First-principles data

ordered Zr₀.₅Ti₀.₅O₂ [Pc] / GW (G₀W₀@PBE) / calculated energy gap: 4.49 eV; vs measured: Zr0.5Ti0.5O2 (alloy, Pbcn): band gap 3.65 eV (diffuse reflectance at room temperature)
InGa₂Al₂As₅ [Cm] / SevenNet-l3i5 (machine-learned potential) / average volume per atom: 24.9 Å³ per atom
Li₅In₄ [P-3m1] / DFT-PBEsol / lattice constant a: 4.712 Å / c-axis length: 8.774 Å
Mg2ZrTiS6 [R3], neutral Mg-on-Zr antisite, 40-atom cell, from the pure elements / PET-MAD-S 1.6+D3(BJ) (machine-learned potential) / E_f: 3.64 eV